At the optB88-vdW level, SnPb₃Se₄ (Pm3̄m) shows a formation energy of -0.65 eV per atom.

At the MACE-MPA-0+D3(BJ) (machine-learned potential) level, KNa₂TaNb₂O₉ (Pm) shows a formation energy of -2.70 eV per atom.

According to DFT (LDA), TiSSe (P3m1) has a formation energy of -1.37 eV per atom.

According to DFT (LDA), ordered W₀.₅Mo₀.₅Si₂ (C2/m) has a formation energy of -0.51 eV per atom.

At the DFT (r2SCAN) level, PdAuCuSn2 (P3m1) shows a formation energy of -0.16 eV per atom.

According to PET-MAD-S 1.6 (machine-learned potential), AlInGa₆As₈ (I4̄2m) has a formation energy of -0.45 eV per atom.

According to DFT-PBEsol, Zr₂PtCu (P4/mmm) has a formation energy of -0.55 eV per atom.

At the DFT-PBE level, Hf₂S (P6₃/mmc) (remark: doubtful: it includes the strain energy of another functional's geometry) shows a formation energy of -1.02 eV per atom.

According to DFT-PBEsol, HfZrSn2Se8 (C2) has a formation energy of -0.57 eV per atom.

According to PW91, Na₂CeYSe₄ (C2/m) (remark: doubtful: it includes the strain energy of another functional's geometry) has a formation energy of -1.69 eV per atom.

At the PET-MAD-S 1.6 (machine-learned potential) level, VMoGe₄ (P2₁/m) shows a formation energy of -0.14 eV per atom.

According to DFT (LDA), NbNBr (P3m1) has a formation energy of -0.99 eV per atom.

According to SCAN, BaSrZrSnO6 (I-4) has a formation energy of -3.11 eV per atom.

According to SevenNet-0 (machine-learned potential), HfNi₃ (R3̄m) has a formation energy of -0.52 eV per atom. As measured, HfNi3 (P63/mmc) has a formation enthalpy of -200 kJ/mol.

According to PBE+D3(BJ), Bi2Sb2Te3S3 (Cm) has a formation energy of -0.25 eV per atom.

According to PBE+D3, Sn3Ge2SiN8 (Pm) has a formation energy of -0.07 eV per atom.